DFT results

* Ca2 Cr1 O6 Sb1 in P21/c, monoclinic, (010) facet, film thickness 11.0 Å: r²SCAN surface energy 1.63 J/m2
* CaSb in R3m, (11-20) surface, 4.8 Å film: r²SCAN electron affinity 3.25 eV
* Ag4 Al3 Cu1 in P2/m, monoclinic, (110) facet, film thickness 4.9 Å: HSE calculated band gap 0.00 eV
* Bi4 O11 V2 in P-1, triclinic, Mo dopant on a vanadium site (Mo(V)), sublattice concentration 1/4: GGA-PBEsol net spin moment of the cell 1 μB
* HfPd2Cu in P4/mmm, neutral Pd vacancy, 32-atom cell, from the pure elements: MS-B86bl (remark: doubtful: it includes the strain energy of another functional's geometry) formation energy 2.55 eV
* C1 O2 Zr6 in P-31m, trigonal: DFT-LDA (remark: doubtful: it includes the strain energy of another functional's geometry) formation energy -1.58 eV/atom
* Cu1 Rh5 in C2/m, monoclinic, (010) facet, film thickness 5.6 Å: r²SCAN+D3(BJ)-ATM work function 4.97 eV
* La2 P2 Pt1 Rh1 in P3m1, trigonal, neutral Rh on the P site (RhP) (next to 3 Rh), 54-atom supercell: r²SCAN+SOC density of states within about 0.4 eV of the Fermi level 0.443 states/eV per atom
* RuCoGa2 in Fm-3m, (110) surface, 6.2 Å film: r²SCAN+rVV10 density of states within about 0.2 eV of the Fermi level 0.533 states/eV per atom, spin polarisation near the Fermi level -5.17 %, largest spin moment on one atom 1.613 μB
* O4 Sn2 Ti1 in P42/mbc, tetragonal, Sc dopant on a Sn site (ScSn), sublattice concentration 1/8: vdW-DF-C09 (remark: doubtful) net spin moment of the cell 0.270 μB, largest spin moment on one atom 0.100 μB
* In1 Rh2 Ta2, (001)-oriented slab, thickness t ≈ 8 Å (ordered-cell indices), Nb substitution at the outermost Ta sites: MS-PBEl calculated band gap 0.00 eV
* tellurium in Pm-3m, cubic, (001) facet, film thickness 6.5 Å: PET-OMAD-S (machine-learned potential) surface energy 0.23 J/m2
* P1 Sb1 Sc2 in P4/mmm, tetragonal: GGA-PBEsol density of states within about 0.4 eV of the Fermi level 0.166 states/eV per atom
* CaYS2, (110) film, about 11 Å thick ({100} on the underlying cubic axes): GGA-PBEsol density of states within about 0.2 eV of the Fermi level 0.281 states/eV per atom
* Nb1 Ti5 in P2/m, monoclinic: optB88-vdW density of states within about 0.4 eV of the Fermi level 1.598 states/eV per atom
* Cd2 Ta3 in I4/mmm, tetragonal: LAK density of states within about 0.4 eV of the Fermi level 0.514 states/eV per atom
* Y2Ru3RhSi4 in P-4m2, neutral Rh-on-Ru antisite (site 3 of 3), 30-atom cell, from the pure elements: PET-MAD-S 1.6 (machine-learned potential) formation energy -0.51 eV
* Al1 Mg1 Zr1 in P-62m, hexagonal, (10-10) facet, film thickness 13.6 Å: HSE (remark: doubtful: it includes the strain energy of another functional's geometry) surface energy 1.59 J/m2
* Ta in Pm-3n: r²SCAN volume 18.5 Å³/atom [lab value: Ta (P-421m): volume 18.41 Å³/atom (diffraction)]
* CoCu7Al2 in Pm: vdW-DF density of states within about 0.4 eV of the Fermi level 0.472 states/eV per atom, spin polarisation near the Fermi level -23.49 %, largest spin moment on one atom 0.818 μB
* Ni2 Te1 Y2 in P-6m2, hexagonal: SevenNet-0 (machine-learned potential) (remark: without LO-TO splitting) highest zone-center phonon 177 cm-1
* Ag2 Cr2 Se6 Ti1 in P-31m, trigonal, (10-11) facet, film thickness 8.3 Å: GGA-PBEsol surface energy 0.56 J/m2
* Ge4 Ni3 Pt1 Sr2 in P-4m2, tetragonal, neutral interstitial Sr (Sr(i)), 30-atom cell, chemical potentials of the pure elements: GGA-PBEsol (remark: doubtful) formation energy 3.72 eV
* In2 Ru1 in P4/mmm, tetragonal, neutral Ru vacancy (VRu), 24-atom supercell: HISS density of states within about 0.4 eV of the Fermi level 0.323 states/eV per atom
* Sr2ScAu4Ga3 in P-4m2, neutral Au-on-Ga antisite (5-fold site), 30-atom cell: DFT-LDA density of states within about 0.4 eV of the Fermi level 0.545 states/eV per atom
* Ca2 Mn1 O6 Ta1 in P21/m, monoclinic: SevenNet-0 (machine-learned potential) volume 12.2 Å³/atom
* HfTi2VSe8 in P2/m, sheet, 2 layers: r²SCAN work function 5.75 eV
* Bi2 Cd8 Cs1 P4 Rb1 in C2/m, monoclinic: PET-OMAD-S (machine-learned potential) transverse speed of sound in a polycrystal 1.669 km/s, elastic Debye temperature 183.4 K
* 1T-vanadium(IV) selenide in P-3m1, trigonal: r²SCAN+D3(BJ) density of states within about 0.4 eV of the Fermi level 0.581 states/eV per atom, spin polarisation near the Fermi level 78.24 %, largest spin moment on one atom 1.300 μB
* Ir1 Mg2 Zn2 in C2/c, monoclinic, (001) facet, film thickness 6.6 Å: r²SCAN+SOC (remark: doubtful) density of states within about 0.2 eV of the Fermi level 0.277 states/eV per atom
* pseudobrookite-type dialuminium titanium pentaoxide, Sn dopant on an Al site (SnAl), sublattice concentration 1/12: GGA-PBEsol (remark: doubtful) net spin moment of the cell 0.060 μB, largest spin moment on one atom 0.153 μB
* Mo1 Pd1 V2 in P4/mmm, tetragonal, (110) facet, film thickness 8.7 Å: GGA-PBEsol work function 4.70 eV